At the PET-MAD-S 1.6 (machine-learned potential) level, SnSi2 (No. 139) shows a cell volume per atom of 20.0 A^3/atom. According to r²SCAN, Zr2HgAl (No. 65) has a cell volume per atom of 20.2 A^3/atom. According to r²SCAN, Ta3W13 (No. 38) (-2% uniaxial strain along [010]) has a cell volume per atom of 16.2 A^3/atom. At the PET-MAD-S 1.6 (machine-learned potential) level, Ta3Ti2W3 (Immm) (-1.6% uniaxial strain along [001]) shows a cell volume per atom of 16.9 A^3/atom. At the r²SCAN level, RhSn4 (No. 152) shows a cell volume per atom of 23.3 A^3/atom. At the GGA-PBEsol level, β-mercury sulfide (+1.2% uniaxial strain along [110]) shows a cell volume per atom of 25.6 A^3/atom. In the lab, unstrained HgS (F-43m) shows a volume of 25.05 Å³/atom (diffraction). According to MACE-MPA-0 (machine-learned potential), Ti2GaN (No. 166) has a cell volume per atom of 13.1 A^3/atom. According to r²SCAN, Pb4SSe2Te (No. 119) has a cell volume per atom of 30.3 A^3/atom. According to GGA-PBEsol, TaMoNi12Ga2 (No. 139) has a cell volume per atom of 11.3 A^3/atom. According to HSE06+D3, C18H4Cl4N4S4 (No. 2) (at 1 GPa) has a cell volume per atom of 13.2 A^3/atom. As measured, C18H4Cl4N4S4 (P-1) at ambient pressure has a volume of 13.47 Å³/atom (93 K, diffraction). At the PBEsol+D3(BJ)-ATM level, Hg7Al (No. 225) shows a cell volume per atom of 21.1 A^3/atom. According to HSE, Co5PtNi2 (No. 139) (remark: doubtful: the run may have ended in a false, metastable or unconverged electronic or spin state) has a cell volume per atom of 12.3 A^3/atom. According to rev-vdW-DF2, SnSTe (No. 53) has a cell volume per atom of 29.7 A^3/atom. At the MACE-MPA-0 (machine-learned potential) level, Eu2O2Se (P-3m1) shows a cell volume per atom of 19.3 A^3/atom. According to MACE-MPA-0 (machine-learned potential), ZrPdAuIn (F-43m) (-1% biaxial strain in the (111) plane) has a cell volume per atom of 18.8 A^3/atom. At the r²SCANh level, Sr2CuSb (No. 225) shows a cell volume per atom of 30.2 A^3/atom. At the r²SCAN+rVV10 level, D022 Pd3In shows a cell volume per atom of 15.9 A^3/atom. According to MACE-MPA-0 (machine-learned potential), Sr2MgO2I2 (No. 12) has a cell volume per atom of 26.1 A^3/atom. At the GGA-PBEsol level, Hg2Mg2S3Te (No. 8) shows a cell volume per atom of 26.3 A^3/atom. At the PET-OMAD-S (machine-learned potential) level, Sb3GaS4Te2 (No. 8) shows a cell volume per atom of 31.1 A^3/atom. According to EAM (force field), Pt3Ni5 (No. 123) has a cell volume per atom of 12.0 A^3/atom. At the r²SCAN level, Sc4N2Se3 (C2/m) shows a cell volume per atom of 19.2 A^3/atom. According to r²SCAN, ordered GaSb0.5As0.5 (No. 46) has a cell volume per atom of 27.2 A^3/atom. At the r²SCAN+rVV10 level, β-tin monosulfide (No. 63) shows a cell volume per atom of 23.9 A^3/atom. Measurements on SnS (Pnma) find a volume of 24.54 Å³/atom (diffraction). According to r²SCAN, LaDyNi4Ga2 (No. 187) has a cell volume per atom of 17.2 A^3/atom. At the PET-MAD-S 1.6 (machine-learned potential) level, Zn2Sn2AsP2Sb (No. 1) shows a cell volume per atom of 25.3 A^3/atom. According to optB88-vdW, GaBPAs (R3m) (+2.4% biaxial strain in the (0001) plane) has a cell volume per atom of 18.5 A^3/atom. According to PET-MAD-S 1.6 (machine-learned potential), TaNbW6 (P4/mmm) (+2% biaxial strain in the (001) plane) has a cell volume per atom of 16.8 A^3/atom. According to PET-OMAD-S (machine-learned potential), In3Ga4P6As (No. 160) (+3% biaxial strain in the (0001) plane) has a cell volume per atom of 23.7 A^3/atom. According to PET-MAD-S 1.6+D3(BJ) (machine-learned potential), nitrogen (No. 194) has a cell volume per atom of 22.6 A^3/atom. At the r²SCAN level, BaGeTeO6 (No. 188) shows a cell volume per atom of 14.6 A^3/atom. According to HSE06+D3, Ga5Al3Se7S (No. 156) (at 1.5 GPa) has a cell volume per atom of 23.4 A^3/atom.